At the MACE-MPA-0 (machine-learned potential) level, ordered ZnSe0.5Te0.5 (Pmn21) shows a volume of 26.6 Å³/atom.
According to PET-OMat-S (machine-learned potential), Sr2FeBiO6 (Fm-3m) (remark: not the ground state) has a volume of 13.9 Å³/atom.
At the PET-OMat-S (machine-learned potential) level, Pt3Ga3BC (Amm2) shows a volume of 15.6 Å³/atom.
According to SevenNet-l3i5 (machine-learned potential), Sc2ZnSi (P4/mmm) has a volume of 17.8 Å³/atom.
According to PET-OMat-S (machine-learned potential), Nb2S5 (Pbam) (P = 7.5 GPa) has a volume of 20.1 Å³/atom.
According to DFT-PBEsol, Pb2SbVO6 (Pmm2) (uniaxial strain ε = +1% along [010]) has a volume of 13.3 Å³/atom.
At the SevenNet-0 (machine-learned potential) level, Ta2O5 (Pmmn) (-1.2% biaxial strain in the (001) plane) shows a volume of 14.0 Å³/atom. When unstrained Ta2O5 (Pmmm) is measured, the volume is 12.73 Å³/atom (diffraction).
At the DFT-PBE level, Sc2TaNbN4 (P-6m2) (P-6m2-ordered, unlike-pair fraction 20%) shows a volume of 11.0 Å³/atom.
According to DFT-PBEsol, Nb3Mo3Al2 (Pmm2) (uniaxial strain ε = +1.6% along [100]) has a volume of 16.0 Å³/atom.
At the PET-MAD-S 1.6 (machine-learned potential) level, NbP (P63/mmc) shows a volume of 15.9 Å³/atom.
According to DFT-PBEsol, ordered Ge0.75Si0.25O2 (Immm) has a volume of 9.0 Å³/atom.
According to SevenNet-l3i5 (machine-learned potential), YNi2P2 (I4/mmm) has a volume of 14.1 Å³/atom.